Calculated properties

Crystal; Space group; System; Functional; Remark; Result; expt.
cubic La7Zr; #225; calcium-for-lanthanum substitution (next to 12 La), 1 in 28; LDA; -; electronic DOS in a window of about ±0.4 eV centered on the Fermi energy 1.628 states/eV per atom; -
rhombohedral CuCo3Ni2S8; #160; cadmium-for-nickel substitution (4-fold site), 1 in 4; r2SCAN; -; electronic DOS in a window of about ±0.4 eV centered on the Fermi energy 0.368 states/eV per atom; -
tetragonal ordered AlP0.5As0.5; #123; -; LDA; -; electronic DOS in a window of about ±0.4 eV centered on the Fermi energy 0.331 states/eV per atom; -
Ta2MoAlN2; P21/m; Ti substituting for Ta (site 1 of 2), 1 in 8; HISS; -; electronic DOS in a window of about ±0.4 eV centered on the Fermi energy 0.232 states/eV per atom; -
trigonal RhCu2Al3; #164; neutral interstitial nitrogen, 36-atom cell; HSE06; -; electronic DOS in a window of about ±0.4 eV centered on the Fermi energy 0.217 states/eV per atom; -
AlB2-type manganese diboride; #191; -; r2SCAN+rVV10; not the ground state; "electronic DOS in a window of about ±0.4 eV centered on the Fermi energy 0.409 states/eV per atom; degree of spin polarisation around EF 36.81 %; highest spin moment of any atom 2.826 Bohr magnetons"; ordered moment 2.6 μB (powder, for Mn, neutron diffraction)
orthorhombic Ta2WMo2; #42; neutral tantalum-on-tungsten antisite defect, 35-atom cell; r2SCAN; -; electronic DOS in a window of about ±0.4 eV centered on the Fermi energy 0.620 states/eV per atom; -
orthorhombic PdAg2; #62; -; PBEsol; -; electronic DOS in a window of about ±0.4 eV centered on the Fermi energy 0.368 states/eV per atom; -
orthorhombic BaCu2P4; #70; oxygen-for-phosphorus substitution, 1 in 24; PBEsol; -; electronic DOS in a window of about ±0.4 eV centered on the Fermi energy 0.185 states/eV per atom; -
monoclinic ordered Au4AgIn0.5Ga0.5; #12; -; LDA; -; electronic DOS in a window of about ±0.4 eV centered on the Fermi energy 0.293 states/eV per atom; -
rhombohedral Cu2Cr3SbS8; #166; -; r2SCAN; -; "electronic DOS in a window of about ±0.4 eV centered on the Fermi energy 0.252 states/eV per atom; degree of spin polarisation around EF 28.64 %; highest spin moment of any atom 2.999 Bohr magnetons"; -
tetragonal CaYSn2; #123; -; PBEsol; -; electronic DOS in a window of about ±0.4 eV centered on the Fermi energy 0.599 states/eV per atom; -
hexagonal YNi2Zn3; #191; lutetium-for-yttrium substitution, 1 in 6; HSE06; -; electronic DOS in a window of about ±0.4 eV centered on the Fermi energy 0.446 states/eV per atom; -
hexagonal Y3PtAl3Ge2; #189; neutral interstitial platinum, 27-atom cell; PBEsol; -; electronic DOS in a window of about ±0.4 eV centered on the Fermi energy 0.382 states/eV per atom; -
tetragonal Ca3Pd4Al4; #121; nickel-for-palladium substitution, 1 in 12; r2SCAN+rVV10; -; electronic DOS in a window of about ±0.4 eV centered on the Fermi energy 0.460 states/eV per atom; -
MoVS3Se; -; iodine-for-sulfur substitution (site 2 of 3) in a sheet, 16.7% I; r2SCAN+SOC; -; electronic DOS in a window of about ±0.4 eV centered on the Fermi energy 0.362 states/eV per atom; -
Cu7Zn2; P-62m; -; LDA; -; electronic DOS in a window of about ±0.4 eV centered on the Fermi energy 0.278 states/eV per atom; -
Sn5Ge5Si2; Pm; C substituting for Ge (next to 2 Ge and 2 Sn), 1 in 10; HSE12s; -; electronic DOS in a window of about ±0.4 eV centered on the Fermi energy 0.081 states/eV per atom; -
monoclinic Ti3AlC; #12; gold-for-aluminum substitution, 1 in 7; LDA; -; electronic DOS in a window of about ±0.4 eV centered on the Fermi energy 0.682 states/eV per atom; -
Pt3Cu2Al10; I4/mmm; neutral H interstitial, 30-atom cell; HSE06; -; electronic DOS in a window of about ±0.4 eV centered on the Fermi energy 0.288 states/eV per atom; -
orthorhombic CaNiSi2; #63; -; HSE06; -; electronic DOS in a window of about ±0.4 eV centered on the Fermi energy 0.254 states/eV per atom; -
Ag2Cu; P-3m1; Ni substituting for Ag (site 2 of 3), 1 in 24; r2SCAN; -; electronic DOS in a window of about ±0.4 eV centered on the Fermi energy 0.295 states/eV per atom; -
trigonal NbSnS3Se; #156; -; rVV10; -; electronic DOS in a window of about ±0.4 eV centered on the Fermi energy 0.387 states/eV per atom; -
rhombohedral MnGa4; #166; tantalum-for-manganese substitution, 1 in 6; optPBE-vdW; -; "electronic DOS in a window of about ±0.4 eV centered on the Fermi energy 0.341 states/eV per atom; degree of spin polarisation around EF 6.10 %; total spin magnetic moment of the cell 0.633 Bohr magnetons; highest spin moment of any atom 0.831 Bohr magnetons"; -